Calculated properties

Experimentally, Ba8Sn4S15 (Pca21) has a band gap of 2.31 eV (orthorhombic). B3LYP gives Ba8Sn4S15 (Pca21) a calculated energy gap of 3.32 eV. r2SCAN with independent particles and HSE06's gap, where absorption reaches 1 per μm gives boron antimonide (F-43m, cubic) (on the r2SCAN structure) (remark: by direct transitions alone, 2.26 eV above the indirect gap) a calculated optical bandgap (Eg^opt) of 3.50 eV. rev-vdW-DF2 predicts that Pb3Bi(PO4)3 (Cc, monoclinic) has a formation energy from the elements of -2.00 eV per atom. Measurements on BaMnF4 (Cmc21) find an ordered moment of 4.8 μB (for Mn, neutron diffraction). MS2 gives BaMnF4 (Cmc21) a spin contribution to the Mn magnetic moment of 4.14 Bohr magnetons. DFT-PBE gives manganese tetraboride (P21/c, monoclinic) an isotropic modulus of rigidity of 240 GPa, a polycrystalline Young's modulus E of 557 GPa, an isotropic Poisson ratio ν of 0.162, an elastic modulus C11 of 524 GPa, an elastic modulus C12 of 88.5 GPa and an elastic modulus C13 of 103 GPa. In the lab, NiCO3 (R-3c) shows a = 4.598, c = 14.723 Å (calcite type, 299 K, X-ray diffraction). PBE0 gives nickel carbonate (R-3c, rhombohedral) a unit-cell edge length a of 4.597 Å and a c-axis length of 14.789 Å. Experiment gives InSb (F-43m) a longitudinal speed of sound of 3.4 km/s, a transverse speed of sound of 1.91 km/s (293 K) and a Debye temperature of 202 K. r2SCAN+rVV10 predicts that indium antimonide has a longitudinal sound velocity of 3.65 km s⁻¹, a shear wave velocity of 1.99 km s⁻¹ and a characteristic Debye temperature Θ of 201 K. HISS gives La3CuO2S3 (Pnma, orthorhombic) (on the r2SCAN structure) a calculated energy gap of 2.17 eV. In the lab, KBiSe2 (alloy, Fm-3m) shows a band gap of 0.84 eV (diffuse reflectance). QSGW predicts that alpha-NaFeO2-type KBiSe2 (on the r2SCAN+rVV10 structure) has a calculated minimum direct band gap of 2.58 eV. When GdVO4 (I41/amd) is measured, a = 7.218, c = 6.356 Å (zircon, X-ray powder diffraction). DFT-PBEsol gives zircon-type gadolinium vanadate a unit-cell edge length a of 7.187 Å and a c-axis length of 6.293 Å. DFT (LDA) gives V2CAs (P63/mmc, hexagonal) a net magnetic moment μ of 0.00 μ_B/atom. rVV10 gives CdI2-type vanadium(II) chloride (P-3m1, trigonal) a spin contribution to the V magnetic moment of 2.31 Bohr magnetons.